Computed values

trigonal BaCuO6I (P312)
functional: HSE06
remark: doubtful
calculated widest gap near the Fermi level: 2.596 eV

triclinic BiTaO4 (P-1), platinum substitutional on bismuth (site 2 of 2), 1 in every 4 substituted
functional: r2SCAN
calculated widest gap near the Fermi level: 2.318 eV
calculated gap between filled and empty levels: 0.349 eV
measured: undoped BiTaO4 (P-1): band gap 3.06 eV (powder, UV-vis diffuse reflectance)